Simulation summary

Task: estimate the PBEsol result for ordered Si0.5Ge0.2Sn0.3 in R3m, rhombohedral (1.5 GPa).
Answer: unit-cell parameter a 4.049 Å, unit cell dimension c 50.39 Å, theoretical density 4.468 g/cm^3, ⟨dNN⟩ 2.444 Å, minimum first-shell distance around Ge 2.440 Å and d_max from Ge to its first coordination shell 2.627 Å

Q: What does PBE give for intermetallic Hf5CrIn2 in I4/mcm, tetragonal?
A: The unit-cell parameter a is 11.20 Å and the unit cell dimension c is 5.450 Å.

Task: estimate the r²SCAN result for CaCO3 in Pnma.
Answer: unit-cell parameter a 6.601 Å, unit-cell parameter b 8.517 Å, unit cell dimension c 4.442 Å, theoretical density 2.662 g/cm^3, ⟨dNN⟩ 1.504 Å and smallest separation between any calcium atom and another atom 2.364 Å
In the lab, CaCO3 (Pnma) shows a = 4.96, b = 7.964, c = 5.742 Å (aragonite, single crystal, 300 K, Pmcn setting, single-crystal XRD, on the paper's own axes) and a density of 2.93 g/cm³ (aragonite, specific gravity).

Q: What does PBE give for intermetallic ZrCo6Tl6 in Immm, orthorhombic?
A: The unit-cell parameter a is 5.388 Å, the unit-cell parameter b is 9.192 Å and the unit cell dimension c is 9.266 Å.

Q: What does r²SCAN+D3(BJ) give for TaWS4 in P-6m2 (+3% biaxial strain in the (0001) plane)?
A: The unit-cell parameter a is 3.343 Å, the unit cell dimension c is 12.19 Å, the theoretical density is 6.942 g/cm^3, the ⟨dNN⟩ is 2.459 Å, the minimum first-shell distance around S is 2.446 Å and the d_max from S to its first coordination shell is 2.472 Å.

Q: What does PBEsol give for Pb3ZrTi2O9 in Pmm2 (+1.5% uniaxial strain along [100])?
A: The unit-cell parameter a is 4.023 Å, the unit-cell parameter b is 11.77 Å, the unit cell dimension c is 4.223 Å, the theoretical density is 7.910 g/cm^3, the ⟨dNN⟩ is 2.024 Å and the minimum first-shell distance around Pb is 2.476 Å.

Task: estimate the rev-vdW-DF2 result for SnO (tin oxide) in Cmc21, orthorhombic.
Answer: unit-cell parameter a 4.600 Å, unit-cell parameter b 5.151 Å, unit cell dimension c 12.12 Å, theoretical density 6.231 g/cm^3 and ⟨dNN⟩ 2.162 Å
As measured, SnO (Cmc21) has a = 5, b = 5.72, c = 11.12 Å (diffraction, on the paper's own axes). As measured, SnO (P4/nmm) has a density of 6.3 g/cm³.

Task: estimate the PBE+D3(BJ) result for CdI2-type MgI2 in P-3m1, trigonal.
Answer: unit-cell parameter a 4.123 Å, unit cell dimension c 6.829 Å, theoretical density 4.593 g/cm^3 and ⟨dNN⟩ 2.912 Å
Experiment gives MgI2 (P-3m1) a = 4.15, c = 6.89 Å (CdI2 type (C6)) and a density of 4.43 g/cm³ (observed density).

Q: What does PBEsol give for Si4GeC2Sn in Pm (+4.5% biaxial strain in the (100) plane)?
A: The unit-cell parameter a is 5.877 Å, the unit-cell parameter b is 3.465 Å, the unit cell dimension c is 6.701 Å, the theoretical density is 3.989 g/cm^3, the ⟨dNN⟩ is 2.002 Å and the minimum first-shell distance around Sn is 2.230 Å.

Task: estimate the r²SCAN result for InSb (indium antimonide) in P4/mmm, tetragonal.
Answer: unit-cell parameter a 3.075 Å, unit cell dimension c 6.098 Å, theoretical density 6.813 g/cm^3 and ⟨dNN⟩ 3.049 Å
When InSb (F-43m) is measured, the density is 5.775 g/cm³ (298 K).

Q: What does PBEsol give for Cs4Au6S5 (cesium gold sulfide) in P31m, trigonal (ε_[11-20] = -1.5%, uniaxial)?
A: The unit-cell parameter a is 10.22 Å, the unit cell dimension c is 5.357 Å, the theoretical density is 6.489 g/cm^3, the ⟨dNN⟩ is 2.618 Å, the minimum first-shell distance around Cs is 3.471 Å and the d_max from Cs to its first coordination shell is 4.437 Å.
In experiments on unstrained Cs4Au6S5 (P31m), a = 10.243 Å (single crystal, single-crystal X-ray diffraction).

Task: estimate the PBE+D3(BJ) result for Hf2ZrSSe5 in P3m1, trigonal (-0.8% equibiaxial strain in (0001)).
Answer: unit-cell parameter a 3.680 Å, unit cell dimension c 18.10 Å, theoretical density 6.847 g/cm^3, ⟨dNN⟩ 2.640 Å, minimum first-shell distance around S 2.550 Å and d_max from S to its first coordination shell 2.550 Å

Q: What does LDA give for KLaTi2O6 in P4/mmm?
A: The unit-cell parameter a is 3.852 Å, the unit cell dimension c is 7.747 Å, the theoretical density is 5.342 g/cm^3, the ⟨dNN⟩ is 2.074 Å, the minimum first-shell distance around K is 2.724 Å and the d_max from K to its first coordination shell is 2.849 Å.

Task: estimate the PBE result for intermetallic Ca6Mg17Mn6 in Fm-3m, cubic.
Answer: unit-cell parameter a 14.09 Å

Task: estimate the PBE result for Ti5Al2C3 MAX phase (ε_[0001] = +1%, uniaxial).
Answer: unit-cell parameter a 3.070 Å, unit cell dimension c 49.05 Å, theoretical density 4.097 g/cm^3, ⟨dNN⟩ 2.267 Å, minimum first-shell distance around C 2.076 Å and d_max from C to its first coordination shell 2.199 Å
In the lab, unstrained Ti5Al2C3 (R-3m) shows a = 3.064, c = 48.23 Å (powder, X-ray diffraction).

Q: What does PBEsol give for Zn2SeTe in P2?
A: The unit-cell parameter a is 7.116 Å, the unit-cell parameter b is 4.109 Å, the unit cell dimension c is 9.283 Å, the theoretical density is 6.192 g/cm^3, the ⟨dNN⟩ is 2.521 Å and the angle β between the conventional lattice vectors a and c is 90.18 degrees.

Task: estimate the PBE result for Sr2BiNbO6 in P4/mmm (at 5 GPa).
Answer: unit-cell parameter a 4.223 Å, unit cell dimension c 8.389 Å, theoretical density 6.362 g/cm^3, ⟨dNN⟩ 2.218 Å, minimum first-shell distance around Sr 2.947 Å and d_max from Sr to its first coordination shell 3.006 Å

Q: What does rev-vdW-DF2 give for Ge2Mo3C3Sn2 in P3m1, trigonal?
A: The unit-cell parameter a is 3.342 Å, the unit cell dimension c is 18.21 Å, the theoretical density is 6.660 g/cm^3 and the ⟨dNN⟩ is 2.237 Å.

Q: What does PBE give for TaNb2N3 (tantalum niobium nitride) in Immm, orthorhombic?
A: The unit-cell parameter a is 3.127 Å, the unit-cell parameter b is 4.417 Å, the unit cell dimension c is 9.395 Å, the theoretical density is 10.46 g/cm^3 and the ⟨dNN⟩ is 2.188 Å.

Task: estimate the LDA result for baddeleyite-type TaNO.
Answer: unit-cell parameter a 4.929 Å, unit-cell parameter b 5.003 Å, unit cell dimension c 5.150 Å, theoretical density 11.20 g/cm^3, ⟨dNN⟩ 2.014 Å and angle β between the conventional lattice vectors a and c 99.88 degrees
Experimentally, it has a = 4.967, b = 5.035, c = 5.183 Å (baddeleyite (monoclinic), 300 K, powder XRD, on the paper's own axes).

Q: What does PBEsol give for Pt8In2Te in P4/mmm?
A: The unit-cell parameter a is 4.012 Å, the unit cell dimension c is 11.51 Å, the theoretical density is 17.18 g/cm^3, the ⟨dNN⟩ is 2.755 Å, the minimum first-shell distance around Pt is 2.686 Å and the d_max from Pt to its first coordination shell is 2.837 Å.

Task: estimate the LDA result for TiWZn6 in P4/mmm (+2% biaxial strain in the (001) plane).
Answer: unit-cell parameter a 3.849 Å, unit cell dimension c 7.466 Å, theoretical density 9.366 g/cm^3, ⟨dNN⟩ 2.680 Å, minimum first-shell distance around Zn 2.680 Å and d_max from Zn to its first coordination shell 2.722 Å

Q: What does PBE give for monoclinic WO3 in P21/c, monoclinic (ε_[100] = +1%, uniaxial)?
A: The unit-cell parameter a is 7.810 Å, the unit-cell parameter b is 7.548 Å, the unit cell dimension c is 7.817 Å, the theoretical density is 6.683 g/cm^3, the ⟨dNN⟩ is 1.822 Å and the minimum first-shell distance around O is 1.793 Å.
Experiment gives WO3 (monoclinic, P21/c) a = 7.297, b = 7.528, c = 7.68 Å (powder, P21/n setting, XRD Rietveld refinement, on the paper's own axes). Experiment gives unstrained WO3 (P21/c) a density of 7.16 g/cm³ (crystalline, approximate).

Q: What does PBEsol give for Ga2Al2PAs3 in Cm, monoclinic?
A: The unit-cell parameter a is 13.16 Å, the unit-cell parameter b is 3.973 Å, the unit cell dimension c is 6.874 Å, the theoretical density is 4.214 g/cm^3, the ⟨dNN⟩ is 2.409 Å and the angle β between the conventional lattice vectors a and c is 100.1 degrees.